Nb<sub>2</sub>WS<sub>4</sub>Se<sub>2</sub> (Cm, no. 8), 2D slab, 1-layer slab | r²SCAN+D3(BJ) | density of states within about 0.2 eV of the Fermi level 0.640 states/eV per atom
(110)-oriented Rb<sub>2</sub>TaF<sub>2</sub>Br<sub>4</sub> surface (C2/m, no. 12), 17.8 Å slab | DFT-PBEsol | surface energy 0.06 J/m²
Nb<sub>4</sub>WGe<sub>3</sub> (I4/mcm, no. 140) | DFT-PBEsol | calculated band gap 0.00 eV
SnGe<sub>2</sub>Si<sub>5</sub> (P3m1, no. 156), Co<sub>Si</sub> (site 4 of 10), sublattice concentration 1/30 | GFN1-xTB (tight binding) | density of states within about 0.4 eV of the Fermi level 0.214 states/eV per atom
ScPt<sub>6</sub>In (P4/mmm, no. 123) | vdW-DF2 | calculated band gap 0.00 eV
Ta4NbAu (Amm2) | optB88-vdW (remark: doubtful: it includes the strain energy of another functional's geometry) | energy of mixing from Nb5Au and Ta5Au in the Cmmm structure -6.648 meV/atom
Au<sub>4</sub>Sn<sub>2</sub>Sb (P2<sub>1</sub>/m, no. 11), Ga<sub>Au</sub> (7-fold site), sublattice concentration 1/16 | OFR2 (remark: doubtful: it includes the strain energy of another functional's geometry) | substitution energy 0.31 eV
SrBi<sub>2</sub>S<sub>4</sub> (Cmcm, no. 63), As<sub>S</sub> (next to 4 Bi), sublattice concentration 1/16 | DFT-PBEsol (remark: doubtful: it relaxed to a cell whose proportions differ from the given one's by over 8%) | net spin moment of the cell 1 μB | largest spin moment on one atom 0.484 μB
BeHg<sub>2</sub>Te<sub>3</sub> (P3m1, no. 156), As<sub>Te</sub> (site 4 of 6), sublattice concentration 1/24 | OFR2 | calculated gap between filled and empty levels 0.000 eV
ScHfCo<sub>4</sub> (F-43m, no. 216) | DFT-PBEsol | density of states within about 0.4 eV of the Fermi level 1.268 states/eV per atom
LaAu2Zn2 (I4/mmm) | r²SCAN-L | density of states within about 0.4 eV of the Fermi level 0.565 states/eV per atom
Cu<sub>2</sub>HgSiSe<sub>2</sub>Te<sub>2</sub> (C2, no. 5), Sb<sub>Te</sub>, sublattice concentration 1/8 | vdW-DF2 (remark: doubtful: it includes the strain energy of another functional's geometry) | substitution energy 0.58 eV
(110)-oriented Pt<sub>3</sub>AuZn<sub>4</sub> surface (P4/mmm, no. 123), 4.0 Å slab | DFT-r2SCAN | mean distance to the nearest neighbour 2.622 Å | distance between the film's outermost nuclei 2.501 Å | shortest distance between two atoms 2.595 Å
Ga<sub>3</sub>Al<sub>3</sub>P<sub>4</sub>As<sub>2</sub> (P3m1, no. 156), neutral V<sub>Ga</sub> (site 1 of 3), pure-element reservoirs, 48-atom supercell | DFT (LDA) (remark: doubtful: it includes the strain energy of another functional's geometry) | formation energy 4.38 eV
Ag<sub>4</sub>TeO<sub>5</sub> (I4/m, no. 87) | SevenNet-0 (machine-learned potential) | elastic constant C44 22.39 GPa | Poisson's ratio (Hill average) 0.337 | longitudinal speed of sound in a polycrystal 3.576 km/s | transverse speed of sound in a polycrystal 1.773 km/s | elastic Debye temperature 242.3 K
chalcopyrite AgGaS<sub>2</sub> | mBJ | calculated widest gap near the Fermi level 2.294 eV | calculated gap between filled and empty levels 2.294 eV [observed: band gap 2.7 eV (77 K, photoluminescence excitation)]